- IrSbTe(100) slab (Pca2$_{1}$), thickness t = 16.0 Å: DFT (PBE) ionization potential (IP) 4.79 eV
- chromium(III) oxide chloride, neutral missing chlorine atom in a sheet, supercell size: 24 atoms: DFT (PBEsol) cell spin magnetic moment 25 μ_B, largest atomic spin magnetic moment 2.981 μ_B
- thortveitite-type cadmium diarsenate(110) slab, thickness t = 16.7 Å: DFT (PBE) electron affinity (EA) 5.48 eV
- NaBiO$_{2}$ (C2/c): DFT (PBE) unit cell dimension a 7.355 Å, b lattice parameter 7.312 Å, unit-cell edge length c 5.981 Å, theoretical density 6.809 g cm⁻³, average nearest-neighbour interatomic distance 2.218 Å, conventional unit cell angle β 126.8 deg; vs lab value: a = 7.392, b = 7.255, c = 5.882 Å (diffraction, on the paper's own axes)
- GeSiN$_{2}$O(100) slab (P2$_{1}$), thickness t = 4.8 Å: DFT (PBEsol) calculated electronic band gap 2.69 eV
- BaZrFe$_{4}$P$_{4}$(010) slab (C2/m), thickness t = 3.8 Å: DFT (PBE) (remark: doubtful) work function 3.74 eV
- Bi$_{3}$SbSe$_{2}$Te$_{4}$, 2D form: PBE+D3(BJ) calculated maximum bandgap in the neighbourhood of the Fermi energy 0.947 eV, calculated energy gap between occupied and unoccupied states 0.947 eV
- zincblende zinc(II) selenide, neutral missing zinc atom, 32-atom supercell, Zn-rich conditions: DFT (PBEsol) energy of formation 3.21 eV
- CdCl2-type cobalt dichloride, 2D form, 2L: r²SCAN+rVV10 cleavage energy 0.23 J/m²
- β-GaS (P63/mmc), sheet, 3 layers: DFT-LDA ionization potential (IP) 5.95 eV; vs lab value: GaS (P63/mmc): ionisation energy = 6.5 eV (ultraviolet photoemission in ultrahigh vacuum)
- In$_{3}$GaN$_{3}$As (P3m1): DFT (PBEsol) calculated energy gap between occupied and unoccupied states 0.000 eV
- CuZn, slab model of the (110) surface, roughly 8 angstroms thick: DFT (PBEsol) work function 4.69 eV
- Ni3In (Pm-3m), (111) surface, 6.5 Å film: RPBE density of states within about 0.2 eV of the Fermi energy 1.183 states/eV per atom, spin polarisation of the electronic states near the Fermi level -59.71 %, largest atomic spin magnetic moment 0.418 μ_B
- zincblende zinc(II) oxide(110) slab, thickness t = 9.8 Å: RPBE ionization potential (IP) 5.80 eV; vs lab value: ZnO (P63mc): ionisation energy = 7.47 eV (valence band maximum relative to vacuum)
- zinc-blende CdTe (F-43m), (110) surface, 9.2 Å film: r2SCAN meta-GGA calculated lowest direct bandgap 1.927 eV; vs lab value: bulk CdTe (F-43m): band gap = 1.44 eV (298 K)
- HfZr$_{2}$TiO$_{8}$ (I-4), neutral zirconium self-interstitial, supercell size: 24 atoms, reference: pure elements: DFT (PBE) (remark: doubtful: it includes the strain energy of another functional's geometry) energy of formation 2.87 eV
- zincblende Si$_{0.5}$Ge$_{0.5}$ (F-43m): DFT (PBE) longitudinal wave velocity of the polycrystalline aggregate 6.258 km s⁻¹, speed of sound (shear waves, polycrystal) 3.847 km s⁻¹, Debye temperature derived from elastic moduli 451.6 K
- IrPtCu$_{2}$Al$_{8}$ (P422): DFT (PBEsol) density of states within about 0.4 eV of the Fermi energy 0.376 states/eV per atom, highest Gamma-point phonon wavenumber of the calculated cell 342.6 cm⁻¹, energy of mixing ΔE$_{mix}$ (reference states: PtCuAl$_{4}$ and IrCuAl$_{4}$, both in space group I422) -1.750 meV per atom
- Hf$_{2}$TiC$_{3}$ (P-3m1), neutral titanium on the hafnium site, supercell size: 24 atoms, reference: pure elements: DFT (PBEsol) (remark: doubtful: it includes the strain energy of another functional's geometry) energy of formation 0.54 eV
- cobalt metal, slab model of the (0001) surface, thickness ≈ 8 Å, Pd substituted for the outermost Co: DFT (PBEsol) work function 5.20 eV
- ordered Ba$_{0.5}$Sr$_{0.5}$O$_{2}$ (Pmn2$_{1}$): PBE+D3(BJ) hole conductivity effective mass (directional harmonic mean) 2.266 m0
- A-type Lu2O3 (P-3m1), (0001) surface, 5.7 Å film: DFT (PBEsol) ionization potential (IP) 6.44 eV
- TiVFe$_{2}$(110) slab (P4/mmm), thickness t = 8.1 Å: DFT (PBEsol) (remark: doubtful) calculated electronic band gap 0.00 eV
- ordered In$_{0.5}$Ga$_{0.5}$Te (P-6m2), lead dopant on a gallium site, doped with 12.5% lead: PBE+D3(BJ) unit cell dimension a 4.234 Å, unit-cell edge length c 16.93 Å, mean distance between the dopant and its 4 nearest neighbours 2.929 Å, volumetric strain based on volume per atom 1.716 %
- HfZrS2Se2 (Cm), sheet, 2 layers: optB88-vdW (remark: doubtful) ionization potential (IP) 6.03 eV
- FeCoNi(001) slab (P2/m), thickness t = 12.2 Å: vdW-DF work function 4.66 eV
- Pt$_{3}$Ni$_{3}$Ge$_{2}$Si (Pm): DFT (PBEsol) ΔE$_{f}$ -0.46 eV per atom
- ordered Sc$_{0.25}$Ga$_{0.75}$N (Pm-3m): DFT (PBE) theoretical density 6.218 g cm⁻³, average nearest-neighbour interatomic distance 2.179 Å, unit cell dimension a 4.359 Å, mean nearest-neighbour (NN) distance of scandium for a coordination number of 6 2.179 Å, mean nearest-neighbour (NN) distance of gallium for a coordination number of 6 2.179 Å
- SrSnS$_{3}$(010) slab (Pnma), thickness t = 3.9 Å: DFT (PBE) ionization potential (IP) 6.51 eV
- In$_{5}$Ga$_{3}$Te$_{2}$Se$_{2}$S$_{4}$ (P3m1): r²SCAN+D3(BJ)-ATM (remark: doubtful: the cell and its end members may not have kept one structure) energy of mixing ΔE$_{mix}$ (reference states: In$_{4}$TeSeS$_{2}$ and Ga$_{4}$TeSeS$_{2}$, both in space group P3m1) 17.85 meV per atom
- BiSb (P21/m), (010) surface, 4.5 Å film: DFT (PBE) average nearest-neighbour interatomic distance 2.974 Å, film thickness (nucleus to nucleus) 1.941 Å, closest atom–atom distance 2.932 Å
- Ca$_{2}$PbTiO$_{6}$ (I4/m): HSE06 hybrid DFT calculated electronic band gap 3.01 eV